Simulation summary

Calculations on a substitutional P dopant in a sheet of carbon (1 in 32) with PBEsol yield an ionisation energy of 4.44 eV.

Calculations on the half-Heusler ScAuSn (110) surface (F-43m, #216) (11.3 Å film) with PBEsol yield an E_surf of 1.47 J/m^2.

With HSE06, we obtain for the neutral C vacancy (site 2 of 6) in HfSiC2 (P3m1, #156) (36-atom cell) (remark: doubtful) a net spin magnetisation per cell of 0.500 μB and a largest on-site spin moment of 0.138 μB.

With PBEsol, we obtain for the (10-10) surface of CoPd (R-3m) (4.6 Å film) a work function of 4.84 eV.

With HSE06, we obtain for a sheet of BAs (Fmm2) (4 layers) a conduction band minimum below the vacuum level of 4.23 eV.

Calculations on Si3GeN4O2 (P1, #1) with SevenNet-0 (machine-learned potential) yield an average volume per atom of 12.6 Å³ per atom.

With PBE, we obtain for a Ge-on-Si substitution (site 2 of 2) in alpha-silicon nitride (1 in 12) a calculated width of the largest electronic gap close to EF of 4.326 eV and a calculated electronic gap between occupied and empty levels of 4.326 eV. When undoped Si3N4 (P31c) is measured, the optical gap is 5.6 eV (powder, diffuse reflectance edge).

Calculations on the (11-20) surface of HgZnSeTe (R3m) (4.4 Å film) with PBE yield an average nearest-neighbor distance of 2.533 Å, a z_max − z_min of the slab's atomic positions of 3.077 Å and a separation of the closest pair of atoms of 2.404 Å.

With revPBE, we obtain for the (010) surface of Al5InAs6 (Cm) (18.3 Å film) an ionisation energy of 5.07 eV.

Calculations on an atomically thin sheet of WMoTe4 (Cm, #8) (2 layers) with rev-vdW-DF2 yield a calculated direct band gap of 1.036 eV.

Calculations on a film, in (0001) orientation, of Fe3Ni2 (about 8 Å thick ({111} on the underlying cubic axes), with Ru for the outermost Fe) with PBEsol yield a work function of 3.68 eV.

Calculations on strontium hydride bromide (P4/nmm, #129) with r²SCAN yield a ΔEf of -1.67 eV atom⁻¹.

With PET-OMat-S (machine-learned potential), we obtain for a neutral Y vacancy (site 1 of 4) in Y4InAlN6 (P3m1) (36-atom cell, from the pure elements) a formation energy E_f of 8.27 eV.

With r²SCAN, we obtain for an atomically thin sheet of TaWS4 a calculated band gap Eg of 0.00 eV.

Calculations on LiAgTaNbO6 (R3, #146) with WC yield a Li2TaNbO6–Ag2TaNbO6 mixing energy (R3 endmembers as reference) of 19.00 meV/atom.

With MACE-MPA-0 (machine-learned potential), we obtain for K3Ag6NbP2S12 (I222, #23) an average volume per atom of 24.1 Å³ per atom.